Within PBEsol, trigonal In2Pd2AgNi (space group No. 156) is found to have a volume per atom of 15.9 Å³/atom.

Within PBEsol, rhombohedral GaZn3Y4 (space group No. 166) ([1-100] axis strained uniaxially by +1.2%) is found to have a volume per atom of 22.0 Å³/atom.

Within PET-MAD-S 1.6 (machine-learned potential), tetragonal SnAg2BeSe4 (space group No. 121) (+1% isotropic strain within the (001) plane) is found to have a volume per atom of 24.7 Å³/atom.

Within PBEsol+SOC, W2PtAl3 (space group R-3m) is found to have a volume per atom of 14.5 Å³/atom.

FeCo2Zn (space group Fm-3m) was studied in SevenNet-0 (machine-learned potential), where its volume per atom equals 11.7 Å³/atom.

monoclinic ZnMgSSe (space group No. 10) was studied in PET-OMat-S (machine-learned potential), where its volume per atom equals 18.8 Å³/atom.

cubic Co2Ta (space group No. 227) (-1.5% isotropic strain within the (001) plane) was studied in EAM (force field), where its volume per atom equals 12.9 Å³/atom. When unstrained Co2Ta (Fd-3m) is measured, the volume is 12.59 Å³/atom (diffraction).

Within PBEsol, tetragonal Zn4PbTe5 (space group No. 139) is found to have a volume per atom of 25.1 Å³/atom.

Within r2SCAN, orthorhombic Ga3Sc2 (space group No. 71) is found to have a volume per atom of 18.7 Å³/atom.

Within SCAN, Cs2Au2HfSe4 (space group C222) is found to have a volume per atom of 30.3 Å³/atom.

Within HSEsol, hexagonal SnFe3 (space group No. 194) (-0.5% isotropic strain within the (10-10) plane) (remark: doubtful) is found to have a volume per atom of 14.1 Å³/atom. In experiments on unstrained SnFe3 (P63/mmc), the volume is 13.98 Å³/atom (diffraction).

Within PBEsol, rhombohedral ReKF6 (space group No. 166) is found to have a volume per atom of 15.4 Å³/atom.

trigonal Hg2CdMgSe4 (space group No. 156) (-3% isotropic strain within the (0001) plane) was studied in LDA, where its volume per atom equals 26.4 Å³/atom.

Pd2CuIn (space group P4/mmm) was studied in PBEsol, where its volume per atom equals 15.0 Å³/atom.

tetragonal CoW4Nb5 (space group No. 123) (-3% isotropic strain within the (100) plane) was studied in PBEsol (remark: not the ground state; doubtful), where its volume per atom equals 15.5 Å³/atom.

Within HISS, trigonal TiNb2Pb3O9 (space group No. 164) is found to have a volume per atom of 12.7 Å³/atom.

Within HSE06, monoclinic Ag3Au2Pt4 (space group No. 12) is found to have a volume per atom of 16.3 Å³/atom.

Within MACE-MPA-0 (machine-learned potential), rhombohedral W5Nb2 (space group No. 166) (+2% isotropic strain within the (11-20) plane) is found to have a volume per atom of 16.9 Å³/atom.

Within PBEsol, hexagonal InCoLa3S7 (space group No. 173) (ferromagnetic) is found to have a volume per atom of 22.2 Å³/atom. When InCoLa3S7 (P63) is measured, the volume is 23.24 Å³/atom (173 K, diffraction).

Within PBEsol, tetragonal Tl2AsBi (space group No. 122) is found to have a volume per atom of 34.6 Å³/atom.

Hg2BeTe3 (space group P-3m1) was studied in LAK, where its volume per atom equals 27.4 Å³/atom.

tetragonal GaCo4Mg3 (space group No. 123) was studied in rMS-RPBEl (remark: doubtful: it relaxed to a cell whose proportions differ from the given one's by over 8%), where its volume per atom equals 13.8 Å³/atom.

tetragonal InCo2Ti2 (space group No. 127) was studied in r2SCAN, where its volume per atom equals 14.4 Å³/atom.

CdAlPTe (space group R3m) was studied in SevenNet-l3i5 (machine-learned potential), where its volume per atom equals 27.1 Å³/atom.

PbCd5S4Se2 (space group P3m1) was studied in PBEsol, where its volume per atom equals 27.0 Å³/atom.

trigonal Sc6S (space group No. 162) was studied in r2SCAN, where its volume per atom equals 23.8 Å³/atom.

monoclinic Ga2B3N5 (space group No. 8) (+0.75% isotropic strain within the (010) plane) was studied in PBEsol, where its volume per atom equals 7.9 Å³/atom.

Ti4Mn2Ir4NiPtAl4 (space group I-42m) was studied in MACE-MPA-0 (machine-learned potential), where its volume per atom equals 14.1 Å³/atom.

Within PET-OMat-S (machine-learned potential), D1a Ni4W ([110] axis strained uniaxially by +1.2%) is found to have a volume per atom of 11.7 Å³/atom. When unstrained Ni4W (I4/m) is measured, the volume is 11.67 Å³/atom (diffraction).

Within MACE-MPA-0 (machine-learned potential), monoclinic TiRuBi2O6 (space group No. 12) is found to have a volume per atom of 13.0 Å³/atom.

tetragonal SnNiPd2 (space group No. 129) was studied in HSE06, where its volume per atom equals 14.8 Å³/atom.

Within LDA, hexagonal MgSrGe4 (space group No. 191) is found to have a volume per atom of 20.8 Å³/atom.